Simulation summary

Ta4Ga3Al (Pmm2) by hybrid DFT (HSE06) (remark: without LO-TO splitting) -> maximum zone-center phonon frequency (no LO-TO splitting) 434 1/cm
potassium mercury chloride K2HgCl4 (No. 12) by SevenNet-0+D3(BJ) (machine-learned potential) (remark: doubtful: it relaxed to a cell whose proportions differ from the given one's by over 8%; without LO-TO splitting) -> maximum zone-center phonon frequency (no LO-TO splitting) 234 1/cm
lanthanum scandium oxide La2ScO2 (No. 139) by MACE-MPA-0 (machine-learned potential) (remark: doubtful: it relaxed to a cell whose proportions differ from the given one's by over 8%; without LO-TO splitting) -> maximum zone-center phonon frequency (no LO-TO splitting) 371 1/cm
NaO2I (No. 15) by DFT-PBEsol (remark: without LO-TO splitting) -> maximum zone-center phonon frequency (no LO-TO splitting) 626 1/cm
TaNb2MoCo8 (P3m1) by MACE-MPA-0 (machine-learned potential) (remark: without LO-TO splitting) -> maximum zone-center phonon frequency (no LO-TO splitting) 305 1/cm
HfBi (P213) by PET-OMAD-S (machine-learned potential) (remark: without LO-TO splitting) -> maximum zone-center phonon frequency (no LO-TO splitting) 155 1/cm
C28H18N2O2 (P21/c), at 4.5 GPa by r2SCAN+D3(BJ) (remark: without LO-TO splitting) -> maximum zone-center phonon frequency (no LO-TO splitting) 3514 1/cm; vs expt.: C28H18N2O2 (P21/c) at ambient pressure: highest zone-centre phonon 3376 cm⁻¹ (powder, infrared absorption in KBr)
lutetium indium nitride Lu6In2N (No. 225) by DFT (r2SCAN) (remark: without LO-TO splitting) -> maximum zone-center phonon frequency (no LO-TO splitting) 368 1/cm
MgZn3Po4 (No. 215) by BEEF-vdW (remark: without LO-TO splitting) -> maximum zone-center phonon frequency (no LO-TO splitting) 228 1/cm
Ta-Ni compound TaNi7 (No. 187) by EAM (force field) (remark: without LO-TO splitting) -> maximum zone-center phonon frequency (no LO-TO splitting) 304 1/cm
Sr-Pd-Ag-Bi compound Sr2Pd3AgBi4 (No. 115) by SevenNet-0 (machine-learned potential) (remark: without LO-TO splitting) -> maximum zone-center phonon frequency (no LO-TO splitting) 148 1/cm
iridium indium boride Ir2InB (No. 63) by PET-OMat-S (machine-learned potential) (remark: without LO-TO splitting) -> maximum zone-center phonon frequency (no LO-TO splitting) 629 1/cm
Ag2CuSn (Fm-3m) by DFT (LDA) (remark: without LO-TO splitting) -> maximum zone-center phonon frequency (no LO-TO splitting) 153 1/cm
Ga6Al2N5Sb3 (No. 160) by PET-OMAD-S (machine-learned potential) (remark: without LO-TO splitting) -> maximum zone-center phonon frequency (no LO-TO splitting) 689 1/cm
HfGe2Si3N8 (Pm) by MACE-MPA-0 (machine-learned potential) (remark: without LO-TO splitting) -> maximum zone-center phonon frequency (no LO-TO splitting) 933 1/cm
Zr-Ta-Fe compound ZrTaFe7 (No. 8) by MACE-MPA-0 (machine-learned potential) (remark: without LO-TO splitting) -> maximum zone-center phonon frequency (no LO-TO splitting) 311 1/cm
uranium arsenide UAs (No. 221) by SevenNet-l3i5 (machine-learned potential) (remark: without LO-TO splitting) -> maximum zone-center phonon frequency (no LO-TO splitting) 142 1/cm
B7N4P3 (No. 119) by PET-MAD-S 1.6 (machine-learned potential) (remark: without LO-TO splitting) -> maximum zone-center phonon frequency (no LO-TO splitting) 1083 1/cm
TiSiO4 (No. 65) by DFT (LDA) (remark: without LO-TO splitting) -> maximum zone-center phonon frequency (no LO-TO splitting) 869 1/cm
CsTlSnF6 (P312) by SevenNet-l3i5 (machine-learned potential) (remark: without LO-TO splitting) -> maximum zone-center phonon frequency (no LO-TO splitting) 503 1/cm
La2NOCl (No. 156) by SevenNet-l3i5 (machine-learned potential) (remark: without LO-TO splitting) -> maximum zone-center phonon frequency (no LO-TO splitting) 497 1/cm
Cs2ZrClBr5 (I4mm) by PET-OMat-S (machine-learned potential) (remark: without LO-TO splitting) -> maximum zone-center phonon frequency (no LO-TO splitting) 287 1/cm
Hf-Ta-Sn compound Hf3TaSn2 (No. 164) by DFT-PBEsol (remark: without LO-TO splitting) -> maximum zone-center phonon frequency (no LO-TO splitting) 195 1/cm
MnIrCoGe (F-43m) by DFT-PBEsol (remark: without LO-TO splitting) -> maximum zone-center phonon frequency (no LO-TO splitting) 251 1/cm
lead cadmium mercury selenide Pb2Cd2HgSe5 (No. 8) by MACE-MPA-0 (machine-learned potential) (remark: without LO-TO splitting) -> maximum zone-center phonon frequency (no LO-TO splitting) 164 1/cm
Cu6BiSn (P-6m2) by DFT-PBEsol (remark: without LO-TO splitting) -> maximum zone-center phonon frequency (no LO-TO splitting) 212 1/cm
NiAs-type TiSe by DFT (LDA) (remark: without LO-TO splitting) -> maximum zone-center phonon frequency (no LO-TO splitting) 284 1/cm
silver cerium nitride Ag2CeN2 (No. 164) by PET-OMat-S (machine-learned potential) (remark: without LO-TO splitting) -> maximum zone-center phonon frequency (no LO-TO splitting) 416 1/cm
Fe-Pd-Pt compound Fe4Pd4Pt5 (No. 87) by PET-OMat-S (machine-learned potential) (remark: without LO-TO splitting) -> maximum zone-center phonon frequency (no LO-TO splitting) 218 1/cm
Cd6SSe2Te3 (Pm) by Stillinger-Weber (force field) (remark: without LO-TO splitting) -> maximum zone-center phonon frequency (no LO-TO splitting) 347 1/cm
MnGa2S2Se2 (No. 1) by PET-OMat-S (machine-learned potential) (remark: without LO-TO splitting) -> maximum zone-center phonon frequency (no LO-TO splitting) 318 1/cm
Ca2OPo (No. 129) by DFT-PBEsol (remark: without LO-TO splitting) -> maximum zone-center phonon frequency (no LO-TO splitting) 408 1/cm